DFT results

Within r2SCAN+rVV10, ordered Sn0.5GeSi0.5Pb (No. 8) (remark: doubtful: it includes the strain energy of another functional's geometry) is found to have a formation energy of 0.24 eV per atom.

Within r2SCAN, a neutral missing scandium atom (V_Sc) (next to 3 Si and 3 Te) in Sc8Si3Te4Se (No. 166) (32-atom host supercell, chemical potentials taken from the elemental phases) is found to have a formation energy E_f of 3.81 eV.

Within HSE06, the (1 0 0) surface of Pd3Ca2 (No. 127) (d_slab = 14.0 Å) is found to have an average DOS within approximately ±0.2 eV of the Fermi level of 0.266 states/eV per atom.

ordered Ba2CN2BrI0.5Cl0.5 (No. 1) was studied in PET-MAD-S 1.6 (machine-learned potential), where its incompressibility equals 32 GPa.

Within r2SCAN+rVV10, mercury incorporated on the indium sublattice (Hg_In) in ordered In0.5Ga0.375Al0.125Se (No. 111) (1/8 substitution) is found to have a substitutional energy of 0.97 eV.

The (1 1 0) surface of IrMoZrHf (No. 216) (d_slab = 6.9 Å) was studied in PBEsol, where its calculated energy gap equals 0.00 eV.

The (1 1 0) surface of quaternary Heusler CoFeCrGe (d_slab = 8.0 Å) was studied in SevenNet-0 (machine-learned potential), where its γ_surf equals 1.67 J/m2.

A neutral missing indium atom (V_In) (next to 3 Ag, 3 Au, 3 In and 2 Ni) in In2AgAuNi (No. 156) (30-atom host supercell, chemical potentials taken from the elemental phases) was studied in PBEsol (remark: doubtful), where its formation energy E_f equals 1.33 eV.

Within PBEsol, the (11-20) surface of Pt3CuAl6 (P3m1) (8.4 Å film) is found to have a γ_surf of 1.52 J/m2.

Rh2OsFeLa4Si8 (No. 8) was studied in r2SCAN, where its cell volume per atom equals 18.8 Å^3/atom.

PaCs2F7 (No. 15) was studied in r2SCAN, where its unit-cell parameter a equals 14.45 Å, its b equals 7.305 Å, its lattice parameter c equals 8.302 Å, its crystal density equals 5.668 g cm⁻³, its average nearest-neighbor distance ⟨dNN⟩ equals 2.352 Å and its conventional-cell β equals 122.6 degrees. Experiment gives PaCs2F7 (C2/c) a = 14.937, b = 7.27, c = 8.266 Å (X-ray diffraction, on the paper's own axes).

Within PBEsol, Ta5Nb3N8 (Amm2) is found to have an average DOS within approximately ±0.4 eV of the Fermi level of 0.186 states/eV per atom, a highest Γ-point phonon frequency of the simulation cell of 669.7 1/cm and a mixing energy relative to NbN and TaN in the P63/mmc structure of -3.965 meV atom⁻¹.

Zn2Rh4Sc2B (No. 139) was studied in HISS, where its cell volume per atom equals 14.1 Å^3/atom.

Within HSE06+D3, a two-dimensional crystal of alpha-MgCl2 (4-layer) is found to have a calculated energy gap of 7.18 eV. In the lab, bulk MgCl2 (R-3m) shows a band gap of 7.5 eV (estimated from Cl K X-ray emission and absorption spectra).

Tellurium incorporated on the copper sublattice (Te_Cu) in rhombohedral CuLaO3 (1/8 substitution) was studied in SG4 (remark: doubtful: it includes the strain energy of another functional's geometry), where its substitutional energy equals -2.65 eV.

Platinum incorporated on the niobium sublattice (Pt_Nb) in Cr3Si-type Nb3Si (1/24 substitution) was studied in PBEsol, where its average DOS within approximately ±0.4 eV of the Fermi level equals 0.864 states/eV per atom.

Within AM05, barium incorporated on the rubidium sublattice (Ba_Rb) (site 1 of 2) in Rb2GeF6 (No. 186) (1/8 substitution) (remark: doubtful: it includes the strain energy of another functional's geometry) is found to have a substitutional energy of -1.07 eV.

A slab model of the (110) surface of Pt5Rh4 (film thickness ~12 Å, {100}-oriented with respect to the parent cubic axes, Ni in place of the outermost Pt) was studied in HSE06, where its magnetic moment equals 1.00 μ_B/atom.

Rb4ZnCdPbSn (Cm) was studied in PBEsol, where its incompressibility equals 13 GPa.

The (010) surface of LaYIrGa (Amm2) (10.4 Å film) was studied in HSE06 (remark: doubtful: it includes the strain energy of another functional's geometry), where its γ_surf equals 0.97 J/m2.

Strontium incorporated on the barium sublattice (Sr_Ba) (8-fold site) in Sn2Zn2Ba3 (No. 12) (1/12 substitution) was studied in r2SCAN, where its substitutional energy equals 0.04 eV.

Zinc incorporated on the manganese sublattice (Zn_Mn) in MnCa2SbO6 (No. 11) (1/4 substitution) was studied in HISS (remark: not the ground state; doubtful: the cell isn't fully relaxed), where its calculated width of the largest electronic gap close to EF equals 1.260 eV, its calculated E_gap (HOMO-LUMO) equals 0.000 eV, its M_tot per cell equals 11 μ_B and its largest atomic spin magnetic moment equals 3.621 μ_B.

A (100) film of Pd8Au3 (about 8 Å thick ({510} on the underlying cubic axes), with Ag for the outermost Pd) was studied in HSE06, where its work function Φ equals 4.73 eV.

Within r2SCAN+SOC, neutral boron in an interstitial position (B_i) in PdRh2 (No. 164) (supercell of 27 atoms, under palladium-rich conditions) (remark: doubtful: it includes the strain energy of another functional's geometry) is found to have a formation energy E_f of -0.43 eV.

Within r2SCAN, the (11-20) surface of AlCuF6 (No. 148) (d_slab = 4.8 Å) is found to have a largest atomic spin magnetic moment of 0.083 μ_B.

Re substituting for Tc in Ag2TcI6 (R-3) (1 in 4) was studied in r2SCAN+rVV10 (remark: doubtful: the cells may be in different spin or electronic states, so their differences needn't come from the stated change), where its M_tot per cell equals 6 μ_B.

The (101) surface of Ca5Ag4Zn (P4/mmm) (10.7 Å film) was studied in BEEF-vdW, where its calculated energy gap equals 0.00 eV.

ordered Sc0.125In0.125Al0.75N (No. 12) was studied in LDA (remark: doubtful: it includes the strain energy of another functional's geometry), where its formation energy equals -1.63 eV per atom.

B5P2AsSb2 (R3m) was studied in MACE-MPA-0 (machine-learned potential), where its lowest zone-center optical phonon frequency (negative if imaginary) equals 58.18 1/cm.

Neutral antisite cobalt on the tin sublattice (Co_Sn) in SnCoLa5 (No. 123) (28-atom host supercell, chemical potentials taken from the elemental phases) was studied in PBEsol, where its formation energy E_f equals 3.48 eV.

Within PBEsol, ordered AgAl0.25Ga0.75Se2 (No. 1) is found to have a harmonic mean of the directional hole effective masses of 0.193 m_e and a mixing energy relative to AgAlSe2 and AgGaSe2 in the Pna21 structure of 0.641 meV atom⁻¹.

A neutral missing barium atom (V_Ba) (site 2 of 2) in AgAu2PdBa6 (No. 146) (30 atoms/cell) was studied in vdW-DF2, where its average DOS within approximately ±0.4 eV of the Fermi level equals 0.617 states/eV per atom.